orthorhombic intermetallic WCrNi in Imma was studied in AM05, where its density of states within about 0.4 eV of the Fermi level equals 1.104 states/eV per atom.

orthorhombic intermetallic TaIr$_{2}$Co in Ama2 was studied in PET-OMat-S (machine-learned potential), where its bulk modulus equals 275 GPa.

Within PET-OMat-S (machine-learned potential), cubic magnesia in Fm$\bar{3}$m is found to have a longitudinal speed of sound in a polycrystal of 9.420 km/s, a transverse speed of sound in a polycrystal of 5.794 km/s and an elastic Debye temperature of 894.4 K. In the lab, MgO (Fm-3m) shows a longitudinal speed of sound of 9.32 km/s (293 K), a transverse speed of sound of 6.03 km/s (295 K, Voigt-Reuss-Hill average of measured elastic constants) and a Debye temperature of 946 K (limit as T approaches 0 K).

NiAs-type titanium(II) sulfide was studied in DFT (r2SCAN), where its lattice constant a equals 3.268 Å, its lattice constant c equals 6.426 Å, its density equals 4.467 g/cm³, its mean distance to the nearest neighbour equals 2.478 Å and its mean distance from Ti to its 6 nearest neighbours equals 2.478 Å. Experimentally, it has a = 3.299, c = 6.38 Å (NiAs type) and a density of 4.46 g/cm³ (hexagonal, theoretical density).

In4PN2Sb in I-4 was studied in DFT (r2SCAN), where its lattice constant a equals 5.662 Å, its lattice constant c equals 10.86 Å, its density equals 6.106 g/cm³, its mean distance to the nearest neighbour equals 2.322 Å and its mean distance from In to its 2 nearest neighbours equals 2.209 Å.

Within PET-OMat-S (machine-learned potential), monoclinic ZnMgPN$_{3}$ in Cm (SL with (m, n) = (2, 2)) is found to have a formation energy of -0.7 eV per atom.

Within DFT (r2SCAN), BaSrLa<sub>2</sub>N<sub>2</sub>O<sub>2</sub> in R3m ((1,1) superlattice) is found to have a volume of 19 Å³ per atom.

Within SevenNet-l3i5 (machine-learned potential), Pt2InGaSi2 in P21/m (2 + 2 superlattice) is found to have a volume of 18 Å³ per atom.

Within SCAN, orthorhombic ordered LaGe$_{0.25}$Si$_{0.75}$ in Pmm2 is found to have a density of states within about 0.4 eV of the Fermi level of 0.755 states/eV per atom.

L12 Pt$_{3}$Fe was studied in rSCAN (remark: not the ground state), where its magnetic moment equals 1.3 μB per atom. Experimentally, Fe0.25Pt0.75 (alloy, Fm-3m) has a saturation moment per atom of 0.94 μB (4.2 K, magnetization).

A sheet of Te2Se (two layers, turned 180°, Te over Te) was studied in PET-OMat-S+D3(BJ) (machine-learned potential), where its binding energy of the two layers equals 0.411 J/m².

ScZrP2 in R-3m was studied in DFT (PBEsol), where its formation energy equals -1.5 eV per atom.

Within PET-OMAD-S (machine-learned potential), orthorhombic intermetallic BaMgPb in Pnma is found to have a shear modulus (Hill average) of 20.25 GPa, a Young's modulus (Hill average) of 48.88 GPa, a highest zone-centre vibration of the computed cell of 197.4 cm⁻¹, a Poisson's ratio (Hill average) of 0.207, a longitudinal speed of sound in a polycrystal of 2.949 km/s and a transverse speed of sound in a polycrystal of 1.792 km/s.

Within HSE12, an isolated sheet of calcium indium sulfide (Ca$_{2}$In$_{2}$S$_{5}$) (two monolayers stacked with a 180° twist, sulfur above sulfur) is found to have a calculated smallest direct gap of 2.114 eV.

Within DSH, hexagonal ordered Mo$_{0.5}$W$_{0.5}$N$_{2}$ in P$\bar{6}$m2 (SL with (m, n) = (2, 2)) is found to have a calculated band gap of 1.2 eV.

wurtzite mercuric telluride was studied in DFT (r2SCAN), where its shear modulus (Hill average) equals 13.32 GPa, its Young's modulus (Hill average) equals 35.94 GPa, its elastic constant C11 equals 58.37 GPa, its elastic constant C12 equals 33.72 GPa, its elastic constant C13 equals 25.29 GPa and its elastic constant C33 equals 70.92 GPa. When HgTe (F-43m) is measured, the shear modulus is 14.6 GPa (290 K, Hill average from single-crystal stiffnesses) and the Young's modulus is 39.4 GPa (290 K, Hill average from single-crystal stiffnesses).